Computed values

At the PET-OMat-S (machine-learned potential) level, VFeRhPt (space group Pmmm) shows an isotropic shear modulus μ (Hill approximation) of 112.5 GPa, a VRH Young's modulus of 262.5 GPa, a Voigt-Reuss-Hill Poisson ratio ν_VRH of 0.167, a polycrystalline P-wave velocity of 4.762 km s⁻¹, a v_t (polycrystal) of 3.011 km s⁻¹ and a Debye temperature Θ_D from the average sound velocity of 413.8 K.
At the PET-OMat-S (machine-learned potential) level, MgTl2Cl4 (space group C2/m) shows an isotropic shear modulus μ (Hill approximation) of 7.67 GPa, a VRH Young's modulus of 19.18 GPa, a Voigt-Reuss-Hill Poisson ratio ν_VRH of 0.251, a polycrystalline P-wave velocity of 2.194 km s⁻¹, a v_t (polycrystal) of 1.265 km s⁻¹ and a Debye temperature Θ_D from the average sound velocity of 137.0 K.
According to PET-OMAD-S (machine-learned potential), cubic barium difluoride (initial space group C2/m) has an isotropic shear modulus μ (Hill approximation) of 22.10 GPa, a VRH Young's modulus of 59.43 GPa, a C11 of 91.77 GPa, a C12 of 49.82 GPa, a C44 of 22.88 GPa and an E − E_fluorite of 0.000 meV per atom. When BaF2 (Fm-3m) is measured, the shear modulus is 25 GPa (cubic, polycrystal, 293 K), the Young's modulus is 65.6 GPa, the C11 is 88.5 GPa (300 K, ultrasonic pulse-echo), the C12 is 40.3 GPa (fluorite, single crystal) and the C44 is 25.4 GPa (single crystal, 300 K, adiabatic).
At the PET-OMAD-S (machine-learned potential) level, alpha-anhydrous magnesium sulfate (at a pressure of 2.5 GPa) shows an isotropic shear modulus μ (Hill approximation) of 57.22 GPa, a VRH Young's modulus of 139.3 GPa, a Voigt-Reuss-Hill Poisson ratio ν_VRH of 0.217, a polycrystalline P-wave velocity of 7.144 km s⁻¹, a v_t (polycrystal) of 4.293 km s⁻¹ and a Debye temperature Θ_D from the average sound velocity of 641.0 K.
At the EAM (force field) level, PdAgCu (space group P3m1) shows an isotropic shear modulus μ (Hill approximation) of 38.54 GPa, a VRH Young's modulus of 106.0 GPa, a C11 of 209.8 GPa, a C12 of 116.9 GPa, a C13 of 99.26 GPa and a C33 of 217.2 GPa.
At the SevenNet-0 (machine-learned potential) level, Na2RhO2F (space group P-3m1) shows an isotropic shear modulus μ (Hill approximation) of 32.23 GPa, a VRH Young's modulus of 86.52 GPa, a C11 of 156.6 GPa, a C12 of 87.86 GPa, a C13 of 57.83 GPa and a C33 of 120.1 GPa.
At the PET-OMat-S (machine-learned potential) level, CaPt3ZnAl (space group P2/m) shows an isotropic shear modulus μ (Hill approximation) of 48.13 GPa, a VRH Young's modulus of 127.7 GPa, a Voigt-Reuss-Hill Poisson ratio ν_VRH of 0.326, a polycrystalline P-wave velocity of 4.117 km s⁻¹, a v_t (polycrystal) of 2.091 km s⁻¹ and a Debye temperature Θ_D from the average sound velocity of 266.0 K.
According to PET-OMat-S (machine-learned potential), InGa2BAs4 (space group Cm) has an isotropic shear modulus μ (Hill approximation) of 37.66 GPa, a VRH Young's modulus of 94.45 GPa, a Voigt-Reuss-Hill Poisson ratio ν_VRH of 0.254, a calculated Vickers hardness (empirical relation) of 5.687 GPa, a polycrystalline P-wave velocity of 4.673 km s⁻¹ and a v_t (polycrystal) of 2.684 km s⁻¹.